crystal; space group; system; theory; remark; result; measured
Cu₂SnTe₃; Imm2; -; optPBE-vdW; -; formation energy per atom -0.13 eV per atom; Cu2SnTe3 (phase not stated): formation enthalpy = -118.7 kJ/mol (298 K, EMF)
MnPd; Cmmm; -; HSE06 hybrid DFT; "not the ground state; doubtful: it relaxed to a cell whose proportions differ from the given one's by over 8%"; "DOS within ~0.2 eV of E_F 0.317 states/eV per atom; spin polarisation in the vicinity of the Fermi level -24.95 %; highest spin magnetic moment among all atomic sites 4.448 μ_B"; MnPd (P4/mmm): ordered moment = 4.4 μB (for Mn, neutron diffraction)
AgCu₂Ga; P4/mmm; -; HSE06 hybrid DFT; doubtful: it relaxed to a cell whose proportions differ from the given one's by over 8%; volume per atom 14.2 Å^3/atom; -
CaO; P6₃/mmc; -; HSE06 hybrid DFT; -; theoretical VBM–CBM gap 4.42 eV; CaO (rocksalt, Fm-3m): band gap = 6.9 eV
La₂YCu₃O₆; C2/m; -; PBEsol+U; doubtful: it includes the strain energy of another functional's geometry; formation energy referenced to the R3̄m phases of YCuO₂ and LaCuO₂ 9.304 meV/atom; -
SnSiGe₂; P3m1; pressurized to 1.5 GPa; r2SCAN meta-GGA; -; volume per atom 24.4 Å^3/atom; -
ScHfAu₄; P4/mmm; -; SOGGA; -; formation energy per atom -0.75 eV per atom; -
ZrTaNb; I4mm; -; PET-OMat-S (machine-learned potential); -; "Voigt–Reuss–Hill shear modulus 28.84 GPa; E_Hill 80.38 GPa; C11 186.6 GPa; C12 90.14 GPa; C13 98.32 GPa; C33 187.8 GPa"; -
CaYIr₂; P4/mmm; -; BLYP; doubtful: it includes the strain energy of another functional's geometry; formation energy per atom -0.71 eV per atom; -
Cu2Sb; P63/mmc; -; DFT-LDA; -; volume per atom 15.9 Å^3/atom; Cu2Sb (P4/nmm): volume = 16.28 Å³/atom (diffraction)
InGaAsBi; P3m1; -; r2SCAN+SOC; -; formation energy per atom -0.18 eV per atom; -
scheelite-type PbWO₄; -; -; PET-OMat-S (machine-learned potential); -; volume per atom 15.8 Å^3/atom; volume = 15.28 Å³/atom (diffraction)
Zn₄Te₃Se; Cm; -; HSE06 hybrid DFT; -; volume per atom 32.6 Å^3/atom; -
Ta₃ZrN₄; P6̄m2; -; r2SCAN meta-GGA; -; theoretical VBM–CBM gap 0.00 eV; -
Ti2FeH2; I4/mmm; -; r2SCAN meta-GGA; -; DOS within ~0.2 eV of E_F 0.231 states/eV per atom; -
CdHgSeTe; R3m; -; DFT (PBEsol); -; bulk modulus B 46 GPa; -